formula; symmetry; case; experiment; functional; remark; work function φ [eV]
niobium diphosphide; C2/m; (100) slab, 3.9 Å film; -; LDA; -; 4.44
ordered Sn₁.₅Ge₁.₅H; -; two-dimensional (2D) nanosheet, with Br for the outermost H; -; LDA; -; 5.69
NiPdSi₂; Pmn2₁; (010) slab, 5.4 Å film; -; PBE; -; 4.93
Al₂Cu; Pmmm; (110) slab, 4.3 Å film; -; MS2; -; 4.40
alpha-zirconium monosilicide; -; (010) slab, 5.7 Å film; -; PBEsol; -; 3.82
NZr₂; P4₂/mnm; (100) slab, 13.4 Å film; -; PBE; -; 3.31
ordered Zr₀.₅Ti₀.₅Se₂; -; two-dimensional (2D) nanosheet; -; PBEsol; -; 5.34
rhombohedral elemental bismuth; R3̄m; (0001) slab, 7.7 Å film; Bi (R-3m): work function 4.32 eV (photoelectric); PBE; -; 4.17
ZrGeTe; P4/nmm; (100) surface, 3.9 Å film; -; LAK; -; 4.33
Fe₂NiPt; Pmmm; (110) slab, 6.3 Å film; -; optB88-vdW; -; 4.94
WC-type NbN; P-6m2; (11-20) surface, 4.4 Å film; NbN (phase not stated): work function 3.92 eV; LDA; -; 4.14
Bi₃Se₄; R3̄m; two-dimensional (2D) nanosheet, 1 layer; -; PBE+D3(BJ); -; 4.52
fcc lanthanum metal; -; (001) slab, 5.1 Å film; La (P63/mmc): work function 3.4 eV; LDA; -; 2.97
VAlBi; P3112; (0001) surface, 12.1 Å film; -; vdW-DF-cx; doubtful; 3.88
ZrTiSi4; F222; (110) surface, 4.3 Å film; -; PBEsol; -; 3.60
low-temperature Ni₃Sn₂; -; (001) slab, 16.4 Å film; -; r2SCAN; -; 4.71
AgSb2AlSe5; P3m1; sheet, 1 layer; -; LDA; doubtful; 4.35
I₂La₂P; P3̄m1; two-dimensional (2D) nanosheet, 2 layers; -; PBE+D3(BJ); -; 4.30
CuO₂Sn; P4mm; two-dimensional (2D) nanosheet, 1 layer; -; LDA; doubtful; 5.45
ordered Mg₀.₆Zn₀.₄O; C2/m; (100) slab, 4.3 Å film; -; PBEsol; -; 5.23
PdPtSi₂; P2₁/m; (010) slab, 5.3 Å film; -; PBE; -; 4.70
Ni3Te2; P21/m; (010) surface, 5.7 Å film; -; PBE; -; 4.59
copper; -; (111)-oriented film, about 8 Å thick, with Pd for the outermost Cu; -; MS2; doubtful; 5.11
rock-salt InN; Fm-3m; (001) surface, 18.6 Å film; -; optB88-vdW; doubtful; 4.43
2H-TaS2; P63/mmc; sheet, 5 layers; TaS2 (P63/mmc): work function 5.6 eV; PBE+D3(BJ); -; 5.93
AgAl; R-3m; (11-20) surface, 4.4 Å film; -; PBEsol; -; 4.54
orthorhombic nickel monogermanide; -; (100) slab, 10.8 Å film; -; revPBE; -; 4.51
IrSi₂; Fm3̄m; (111) slab, 13.1 Å film; -; r2SCAN; -; 5.06
GaSeTeTl; R3m; two-dimensional (2D) nanosheet, 3 layers; -; SCAN; doubtful; 3.91
AlCuNi; -; (110)-oriented film, about 12 Å thick, with Sn for the outermost Al; -; r2SCAN; -; 4.38
tungsten mononitride; P6₃mc; (101̄0) slab, 10.0 Å film; WN (phase not stated): work function 5 eV; PBEsol; -; 4.90
ordered W₀.₅Mo₀.₅Si₂; -; (010)-oriented film, about 8 Å thick ({001} on the underlying tetragonal axes), with As for the outermost Si; -; RPBE; doubtful; 4.67